r²SCAN+D4 predicts that MoCl2 in C2/m has a theoretical band gap of 1.48 eV.

r²SCAN gives Eu3NbO6 in P2_1/c a theoretical band gap of 0.06 eV.

r²SCAN gives Si2B2O7 in C2 (no spin) a theoretical band gap of 6.75 eV.

DD-RSH-CAM with spin-orbit coupling gives BaCd(N3)4 in I-42m a theoretical band gap of 7.55 eV.

GGA-PBE predicts that Li2Sc3Pd3 in P4mm has a theoretical band gap of 0.00 eV.

HSE06 gives Lu3O4I in P4/mmm a theoretical band gap of 2.58 eV.

r²SCAN+rVV10 gives TlAlSi2O6 in I4/mcm a theoretical band gap of 4.07 eV.

DD-r²SCANH with spin-orbit coupling gives Pb2HgCl6 in P-1 a theoretical band gap of 4.37 eV.

HSE06 gives Rb2HgF4 in I4/mmm a theoretical band gap of 3.66 eV.

r²SCAN+U gives CuCoMnF6 in P1 a theoretical band gap of 0.97 eV.

GGA-PBEsol predicts that Ra2YInO5 in Ima2 has a theoretical band gap of 1.66 eV.

HSE06 predicts that TlPbF3 in Pnma has a theoretical band gap of 4.49 eV.

HSE06 predicts that Mg2AlO2(BO3) in P2/m has a theoretical band gap of 5.07 eV.

GGA-PBE gives GdAlO3 in R-3c a theoretical band gap of 3.06 eV. Experiment gives GdAlO3 (Pnma) an optical gap of 7.08 eV (host exciton energy).

r²SCAN+U predicts that CrRuCl6 in R3 has a theoretical band gap of 0.63 eV.

HSE06 gives K3SbSe4 in I-43m a theoretical band gap of 2.38 eV.